DFT results

LDA run on 4H-SiC [P63mc], +0.8% uniaxial strain along [11-20] finished: energy relative to the unstrained cell = 0.932 meV/atom, uniaxial stress, positive in tension = 3.772 GPa
r²SCAN run on wurtzite InP [P63mc, no. 186], uniaxially strained by -0.75% along [1-100] finished: lattice constant a = 4.148 Å, lattice constant c = 6.851 Å, density = 4.720 g/cm³, mean distance to the nearest neighbour = 2.548 Å, shortest distance from In to its first shell of neighbours = 2.548 Å, longest distance from In to its first shell of neighbours = 2.562 Å [experiment: InP (P63mc): a = 4.142, c = 6.801 Å (nanostructure, X-ray diffraction); unstrained InP (cubic, F-43m): density 4.81 g/cm³ (300 K)]
HSE06+D3 run on S [Cmcm, no. 63], external pressure of 2 GPa finished: calculated smallest direct gap = 1.734 eV
r²SCAN run on Cd5HgSe4Te2 [P3m1, no. 156], uniaxially strained by +1.5% along [11-20] finished: energy relative to the unstrained cell = 0.838 meV/atom, uniaxial stress, positive in tension = 0.574 GPa
HSE03 run on Na2LiCe3S6 [C2/m, no. 12] finished: calculated band gap = 2.04 eV
PBEsol run on Cs2GeCl2I2 [I4/mmm, no. 139] (remark: without LO-TO splitting) finished: top optical phonon = 139 cm⁻¹
optPBE-vdW run on TaNiGa [I4mm, no. 107] finished: density of states within about 0.2 eV of the Fermi level = 0.539 states/eV per atom, mean Fermi velocity = 4.595 10⁵ m/s, Drude plasma energy (mean over directions) = 4.828 eV, Drude plasma energy (in the basal plane) = 4.758 eV, Drude plasma energy (along c) = 4.964 eV, resistivity times mean free path, ρλ (mean over directions) = 10.95 10⁻¹⁶ Ω m²
r²SCAN run on Ga4P3As [P3m1] finished: lowest optical phonon at the zone centre (negative if imaginary) = 59.36 cm⁻¹, mean lattice thermal conductivity at 300 K = 49.80 W/(m K), lattice thermal conductivity across the c axis at 300 K = 54.12 W/(m K), lattice thermal conductivity along the c axis at 300 K = 41.15 W/(m K), mean lattice thermal conductivity at 300 K with a single isotope of each element = 51.83 W/(m K)
MS-PBEl run on HfMoS3Te [P3m1, no. 156] finished: density of states within about 0.2 eV of the Fermi level = 0.577 states/eV per atom
r²SCAN+SOC run on SnSiGe5C [Cm] finished: energy of formation = 0.31 eV per atom
PBEsol+D3(BJ) run on BaSrMgAs2 [Cm, no. 8] (remark: doubtful: it includes the strain energy of another functional's geometry) finished: energy of formation = -1.06 eV per atom
r²SCAN run on BaO [P63/mmc] (remark: without LO-TO splitting) finished: top optical phonon = 253 cm⁻¹ [experiment: BaO (Fm-3m): highest zone-centre phonon 146 cm⁻¹ (infrared TO mode)]
PET-OMat-S (machine-learned potential) run on NbRhCo3Ni [R3m, no. 160] finished: volume = 12.4 Å³ per atom
PBEsol run on ZnGePAs [R3m, no. 160] finished: bulk modulus = 70 GPa
PBEsol run on Ta4SbC2As [P-6m2, no. 187] finished: volume = 14.7 Å³ per atom
PBEsol run on BaFeAsO6 [P312, no. 149] (remark: not the ground state) finished: hole mass (harmonic mean over directions) = 2.529 m_e, shear modulus (Hill average) = 47.67 GPa, Young's modulus (Hill average) = 125.1 GPa, elastic constant C11 = 222.6 GPa, elastic constant C12 = 100.6 GPa, elastic constant C13 = 61.00 GPa
PET-OMAD-S (machine-learned potential) run on Zr4GeC2As [P-6m2] finished: volume = 16.1 Å³ per atom
r²SCAN run on B2 PdAl [Pm-3m, no. 221], applied [110]–[001] shear of +1.12% finished: density of states within about 0.2 eV of the Fermi level = 0.299 states/eV per atom, mean Fermi velocity = 11.01 10⁵ m/s, energy relative to the unstrained cell = 0.531 meV/atom, shear stress = 1.083 GPa
vdW-DF3-opt2 run on IrPt5 [P4/mmm, no. 123] finished: calculated band gap = 0.00 eV
LDA run on IrRhPt10 [C2/m, no. 12] finished: density of states within about 0.4 eV of the Fermi level = 1.464 states/eV per atom, energy of mixing from RhPt5 and IrPt5 in the Cmmm structure = -1.490 meV/atom
PBEsol run on MnFe2Si [Fm-3m] finished: energy of formation = -0.41 eV per atom
MACE-MPA-0 (machine-learned potential) run on HfTaAlC [P-6m2, no. 187] (remark: without LO-TO splitting) finished: top optical phonon = 498 cm⁻¹
r²SCAN run on TlCdRhCl6 [P312], -0.5% biaxial strain in the (10-10) plane finished: lowest optical phonon at the zone centre (negative if imaginary) = 31.54 cm⁻¹
PBEsol run on BaGa2Sb [P4mm, no. 99] finished: resistivity times mean free path, ρλ (mean over directions) = 32.06 10⁻¹⁶ Ω m², resistivity times mean free path, ρλ (in the basal plane) = 22.83 10⁻¹⁶ Ω m², resistivity times mean free path, ρλ (along c) = 167.5 10⁻¹⁶ Ω m², Poisson's ratio (Hill average) = 0.262, longitudinal speed of sound in a polycrystal = 3.322 km/s, transverse speed of sound in a polycrystal = 1.887 km/s